Calculated properties

| formula | space group | case | method | remark | result | experiment |
|---|---|---|---|---|---|---|
| orthorhombic Nb3W2Tl | Cmcm | - | DFT-r2SCAN | - | cell volume per atom 19 A^3/atom | - |
| CaAuSb | P63/mmc | - | DFT-r2SCAN | - | magnetic moment 0.0 μ_B/atom | - |
| ilmenite-type CuVO3 | R-3 | - | r2SCAN+U | - | magnetic moment 0.0 μ_B/atom | - |
| orthorhombic Cu2CdSnTe2Se2 | Fmm2 | - | DFT-HSE06 | - | calculated VBM–CBM gap 0.5 eV | - |
| CrB | Cmcm | - | DFT-r2SCAN | - | cell volume per atom 8 A^3/atom | volume 8.55 Å³/atom (diffraction) |
| orthorhombic Zr4BN | Imma | (0 0 1) facet | DFT-PBEsol | - | surface energy 1.9 J/m^2 | - |
| tetragonal Ba3Cu2In2O5Se2 | I4/mmm | (1 0 1) facet | DFT-r2SCAN | may be polar | surface energy 0.8 J/m^2 | - |
| monoclinic Tl8Ru8O27 | C2 | - | r2SCAN+U | - | ΔHf -1.0 eV per atom | - |
| rhombohedral Ca5Ir2ICl | R3m | - | DFT-r2SCAN | - | G 13 GPa; modulus of elasticity 34 GPa | - |
| As15NF80 | P-6m2 | - | rev-vdW-DF2 | - | magnetic moment 0.0 μ_B/atom | - |
| orthorhombic LuSeCl | Pmmn | - | a fit to the RPA's screening (on r2SCAN's bands) | - | range-separation parameter μ 1.24 Å⁻¹ | - |
| monoclinic CaScAl3O7 | Cc | - | DFT-HSE06 | - | n-type Fermi surface complexity factor Nv*K* from HSE06 1; me* (HSE06, lightest direction) 0.46 m_e; largest principal electron effective mass (HSE06) 0.53 m_e; HSE06 minimum direct CB1–CB2 splitting near the CBM 0.96 eV; assured electron complexity factor (HSE06) 1; assured electron DOS mass mde calculated with the HSE06 hybrid functional 0.49 m_e | - |
| tetragonal Sc13Zr2N16 | I4/mmm | (1 0 0) facet, slab: large | learned potential, on a structure that it relaxed and DFT didn't | - | O adsorption energy from a machine-learned potential (geometry optimized with that potential, not DFT) 0.84 eV | - |
| Lu15CuTi16O56 | C2/m | - | DFT-r2SCAN | - | magnetic moment 0.0 μ_B/atom | - |
| CaPbAlNbO6 | R3 | - | DFT-r2SCAN | - | mass per unit volume 6.61 g/cc; signed distance to the hull of all other phases (positive above) 43 meV/atom; cohesive energy 5.98 eV per atom | - |
| hexagonal YHfRe3Os | P6_3mc | (0001) facet | DFT-r2SCAN | - | surface energy 2.6 J/m^2 | - |
| orthorhombic CuAlTe2 | Pna2_1 | - | r2SCAN+rVV10 | - | magnetic moment 0.0 μ_B/atom | - |
| YAM (Y4Al2O9) | - | - | an estimate of Ce³⁺'s light (r2SCAN+U ΔSCF and a learned potential's force constants, scaled to measurement) | - | estimated Ce³⁺ 5d→4f emission energy 2.96 eV | - |
| Fe7GaAl4 | P-3m1 | - | DFT-r2SCAN | - | magnetic moment 1.4 μ_B/atom | - |
| monoclinic Mg8Cd16Zn7PdO32 | C2/m | (1 1 0) facet | DFT-r2SCAN | - | surface energy 0.8 J/m^2 | - |
| hexagonal ordered MgTe0.0625Se0.75S0.1875 | P6_3/mmc | (11-20) facet | DFT-r2SCAN | - | surface energy 0.8 J/m^2 | - |
| orthorhombic ZnInAlO4 | Cmcm | - | DFT-HSE06 | - | calculated minimum direct band gap 3.53 eV; mass per unit volume 5.59 g/cc; signed distance to the hull of all other phases (positive above) 94 meV/atom | - |
| Li3Rh4AgCd4Sn4 | P-42m | - | r2SCAN+rVV10 | - | G 33 GPa; modulus of elasticity 89 GPa | - |
| Ca2Sc5O9 | C2/m | (311) surface | DFT-r2SCAN | - | surface energy 1.4 J/m^2 | - |